compound & space group & system & method & remark & result & measured \\
\hline
NiFe₂Mn₂ & I4mm, #107 & - & DFT-r2SCAN & - & lattice constant a 2.672 Å; lattice constant c 18.19 Å; density 7.165 g/cm³; mean distance to the nearest neighbour 2.532 Å; shortest distance from Fe to its first shell of neighbours 2.451 Å; longest distance from Fe to its first shell of neighbours 2.672 Å & - \\
In₂Bi₂S₅O & P1, #1 & - & DFT-r2SCAN & - & mean electronic relative permittivity 8.897; long-wavelength refractive index (mean over directions) 2.983 & - \\
Mg₅OSe₄ & I-4m2, #119 & - & r2SCAN+D3(BJ) & - & formation energy -1.66 eV per atom & - \\
AlIn₃As₂Sb₂ & Cmm2, #35 & - & DFT-PBEsol & - & volume 29.9 Å³ per atom & - \\
CuAg & P6₃/mmc, #194 & - & M06-SX & - & calculated band gap 0.00 eV & - \\
AlGaScN₃ & P3m1, #156 & (0001) plane strained biaxially by -0.75% & DFT-HSE06 & - & calculated band gap 2.51 eV & - \\
MnTa₂ & I4/mmm, #139 & - & HSE03+SOC & - & calculated band gap 0.00 eV & - \\
K2TaNbO6 & Imm2 & -2% biaxial strain in the (010) plane & MACE-MPA-0 (machine-learned potential) & doubtful: the cell's symmetry or starting geometry may have kept it from a lower structure & energy relative to the unstrained cell 7.330 meV/atom; mean in-plane stress, positive in tension -4.742 GPa & - \\
BiKO₂ & C2/c, #15 & - & PET-MAD-S 1.6+D3(BJ) (machine-learned potential) & - & volume 18.5 Å³ per atom & volume = 18.92 Å³/atom (diffraction) \\
NiPt₂Sc & P4/mmm, #123 & - & optPBE-vdW & - & net magnetic moment 0.11 μB per atom & - \\
WSnO₅ & Cm, #8 & - & DFT-r2SCAN & - & lattice constant a 13.38 Å; lattice constant b 3.801 Å; lattice constant c 3.871 Å; density 6.454 g/cm³; mean distance to the nearest neighbour 1.882 Å; β of the conventional cell 90.33 ° & - \\
BaSrLaNbO6 & Cm & - & GAM & doubtful: it includes the strain energy of another functional's geometry & energy of mixing from Ba2LaNbO6 and Sr2LaNbO6 in the C2/m structure 4.480 meV/atom & - \\
MgLiSc₄ & P-1, #2 & - & r2SCAN+D3(BJ) & doubtful: the cells may differ in a second way, such as a distortion that only some of them made, so their differences needn't come from the stated change & density of states within about 0.4 eV of the Fermi level 1.129 states/eV per atom; energy of mixing from Sc2Mg and Sc2Li in the Cmcm structure -1.214 meV/atom & - \\
TaRu2In & Fm-3m & - & DFT-PBEsol & - & volume 15.6 Å³ per atom & - \\
ZrSiO4 & F-43m & - & DFT-PBEsol & - & volume 23.4 Å³ per atom & ZrSiO4 (I41/amd): volume = 10.95 Å³/atom (diffraction) \\
YTeF & R-3m & - & DFT-HSE06 & - & calculated smallest direct gap 1.695 eV & - \\
AuPdCuLa & Pmmm, #47 & - & TPSS & - & formation energy -0.29 eV per atom & - \\
HfTlCsF₆ & P312, #149 & - & DFT-PBEsol & - & mean electron effective mass 1.30 electron masses & - \\
InFeMn₂ & P4/mmm, #123 & - & MACE-MPA-0 (machine-learned potential) & doubtful: it relaxed to a cell whose proportions differ from the given one's by over 8% & volume 14.8 Å³ per atom & - \\
ordered Sn₀.₆Si₀.₄ & R3m, #160 & - & DFT-r2SCAN & - & calculated band gap 0.00 eV & - \\
2H-VTe₂ & P6₃/mmc, #194 & - & r2SCAN+D3(BJ) & - & density of states within about 0.2 eV of the Fermi level 0.158 states/eV per atom; spin polarisation near the Fermi level 64.18 %; largest spin moment on one atom 1.264 μB & - \\
ordered Mg₀.₅Cd₀.₅Cu & I4/mmm, #139 & with the lattice vectors of MgAgCu₂ & DFT-PBEsol & - & density of states within about 0.2 eV of the Fermi level 0.294 states/eV per atom; mean Fermi velocity 10.59 10⁵ m/s; Drude plasma energy (mean over directions) 8.189 eV; Drude plasma energy (in the basal plane) 8.180 eV; Drude plasma energy (along c) 8.207 eV; resistivity times mean free path, ρλ (mean over directions) 8.414 10⁻¹⁶ Ω m² & - \\
Nb10FeRe & I4/mmm & - & MACE-MPA-0 (machine-learned potential) & - & formation energy -0.06 eV per atom & - \\
Hg₂SiSe₃S & P1, #1 & - & DFT-PBEsol & doubtful & static dielectric constant 16.7 & - \\